First-principles data

With DFT-r2SCAN, we obtain for V$_{4}$C$_{3}$Si (No. 194) (remark: without LO-TO splitting) a top optical phonon of 720 cm⁻¹.
Calculations on Zr3Hf3N8 (R-3m) with PET-OMat-S (machine-learned potential) (remark: without LO-TO splitting) yield a top optical phonon of 773 cm⁻¹.
With DFT-PBEsol, we obtain for ordered Cd$_{0.5}$Zn$_{0.5}$O (No. 156) ((0001)-plane biaxial strain: +2.4%) (remark: without LO-TO splitting) a top optical phonon of 514 cm⁻¹.
Calculations on CoAl$_{3}$ (No. 123) with DFT-PBEsol (remark: without LO-TO splitting) yield a top optical phonon of 318 cm⁻¹.
With GFN1-xTB (tight binding), we obtain for a 2D sheet of platinum diselenide (remark: without LO-TO splitting) a top optical phonon of 218 cm⁻¹.
With PET-OMat-S (machine-learned potential), we obtain for HfWNbC$_{3}$ (No. 156) (remark: without LO-TO splitting) a top optical phonon of 625 cm⁻¹.
With MACE-MPA-0 (machine-learned potential), we obtain for BeCd$_{2}$ZnSe$_{4}$ (No. 6) (remark: without LO-TO splitting) a top optical phonon of 455 cm⁻¹.
With PET-OMat-S (machine-learned potential), we obtain for TiVGe$_{4}$ (No. 22) (remark: without LO-TO splitting) a top optical phonon of 319 cm⁻¹.
With MACE-MPA-0+D3(BJ) (machine-learned potential), we obtain for YSc3InN5 (R3m) (remark: without LO-TO splitting) a top optical phonon of 605 cm⁻¹.
Calculations on molybdenum mononitride (No. 194) ((0001)-plane biaxial strain: -0.8%) with DFT-PBEsol (remark: without LO-TO splitting) yield a top optical phonon of 623 cm⁻¹.
With MACE-MPA-0 (machine-learned potential), we obtain for TaVSi2 (R-3m) (remark: without LO-TO splitting) a top optical phonon of 342 cm⁻¹.
Calculations on CaPbC$_{2}$O$_{6}$ (No. 148) with LDA+U (remark: without LO-TO splitting) yield a top optical phonon of 1458 cm⁻¹.
With DFT-PBE, we obtain for PtNiAl$_{3}$ (No. 156) (remark: without LO-TO splitting) a top optical phonon of 372 cm⁻¹.
With PET-OMat-S (machine-learned potential), we obtain for YGaAl$_{2}$N$_{4}$ (No. 156) (remark: without LO-TO splitting) a top optical phonon of 794 cm⁻¹.
With PET-OMat-S (machine-learned potential), we obtain for Tl5AgSe3 (P-62m) (remark: without LO-TO splitting) a top optical phonon of 163 cm⁻¹.
In the lab, CuSe (hexagonal CuSe, P63/mmc) shows a highest zone-centre phonon of 262 cm⁻¹ (powder, micro-Raman spectroscopy). With DFT-PBEsol, we obtain for copper(II) selenide (No. 186) (remark: without LO-TO splitting) a top optical phonon of 234 cm⁻¹.
Calculations on ZnSnO$_{2}$ (No. 129) with PBE+D3(BJ) (remark: without LO-TO splitting) yield a top optical phonon of 526 cm⁻¹.
With DFT-PBEsol, we obtain for CaZn$_{2}$S$_{2}$Se (No. 156) (remark: without LO-TO splitting) a top optical phonon of 351 cm⁻¹.
With DFT-PBEsol, we obtain for CaPb3Se2S2 (P4/mmm) (remark: without LO-TO splitting) a top optical phonon of 175 cm⁻¹.
With PET-OMat-S (machine-learned potential), we obtain for Ag$_{2}$AuIn (No. 225) (remark: without LO-TO splitting) a top optical phonon of 129 cm⁻¹.
Calculations on ordered Cd$_{0.5}$Zn$_{0.5}$S (No. 115) ((001)-plane biaxial strain: +0.75%) with DFT-PBEsol (remark: without LO-TO splitting) yield a top optical phonon of 302 cm⁻¹.
With PET-MAD-S 1.6 (machine-learned potential), we obtain for SnCdSeTe (No. 123) (remark: without LO-TO splitting) a top optical phonon of 108 cm⁻¹.
With MACE-MPA-0 (machine-learned potential), we obtain for MnFe$_{5}$Ni$_{6}$ (No. 123) (remark: without LO-TO splitting) a top optical phonon of 254 cm⁻¹.
Calculations on sinoite (disilicon dinitride oxide) ((010)-plane biaxial strain: -3%) with PET-OMat-S (machine-learned potential) (remark: without LO-TO splitting) yield a top optical phonon of 1080 cm⁻¹.
With MACE-MPA-0 (machine-learned potential), we obtain for LuPtNiSi$_{2}$ (No. 107) (remark: without LO-TO splitting) a top optical phonon of 351 cm⁻¹.
Calculations on ordered Sc$_{0.5}$Al$_{0.5}$N (No. 156) (at 3 GPa) with DFT-PBE (remark: without LO-TO splitting) yield a top optical phonon of 669 cm⁻¹.
With DFT (LDA), we obtain for ordered Sc$_{0.5}$In$_{0.5}$N (No. 166) (-3.6% biaxial strain in (0001), no Poisson relaxation) (remark: without LO-TO splitting) a top optical phonon of 657 cm⁻¹.
Calculations on ruthenium ((11-20)-plane biaxial strain: -2.4%) with DFT-PBEsol (remark: without LO-TO splitting) yield a top optical phonon of 310 cm⁻¹.
Calculations on HgAg$_{6}$Cl$_{8}$ (No. 225) with GFN1-xTB (tight binding) (remark: without LO-TO splitting) yield a top optical phonon of 227 cm⁻¹.
With DFT-PBEsol, we obtain for cubic double perovskite strontium gallium tantalate (remark: without LO-TO splitting) a top optical phonon of 860 cm⁻¹.
Calculations on B1 hafnium nitride with DFT-PBE (remark: without LO-TO splitting) yield a top optical phonon of 487 cm⁻¹.
Calculations on LuAgSeTe (No. 160) with PET-OMat-S+D3(BJ) (machine-learned potential) (remark: without LO-TO splitting) yield a top optical phonon of 152 cm⁻¹.